| crystal | space group | method | cell volume per atom [Å³ per atom] | experimental value |
|---|---|---|---|---|
| C6H10Cl4N4Pt | P-1 | r2SCAN+rVV10 | 12.1 | volume = 12.15 Å³/atom (293 K, diffraction) |